DFT results

With PBEsol, we obtain for the (100) facet of Ba2IrO4 (I4/mmm) (8.0 Å film) a calculated bandgap of 0.0 eV. Measurements on Ba2IrO4 (I4/mmm) find a band gap of 0.11 eV (film, 295 K, optical absorption edge). Calculations on a K_{Sr} center in SrGd2O4 (Fd-3m) (1 in 4) with PBEsol yield a cell parameter a of 9.861 Å, an average nearest-neighbor distance at the 4-coordinate dopant site of 2.532 Å and a ΔV/V (per-atom volumes) of 0.710 %. Calculations on Cu3Al5 (C2/m) with r2SCAN yield an atomic volume of 14 A^3/atom. With MACE-MPA-0 (machine-learned potential), we obtain for the (0001) facet of Rh2Pd (P-3m1) (6.6 Å film) a specific surface energy of 2.0 J/m².